{"formula": "Ti3Ni13", "sg": "#187", "xc": "EAM (force field)", "average volume per atom [Å³/atom]": 12}
{"formula": "chalcopyrite CuInS2", "sg": "I-42d", "case": "+3% uniaxial strain along [100]", "xc": "DFT (r2SCAN)", "calculated bandgap energy [eV]": 0.3, "observed": "unstrained CuInS2 (chalcopyrite, I-42d): band gap 1.53 eV (single crystal, 300 K, spectroscopic ellipsometry)"}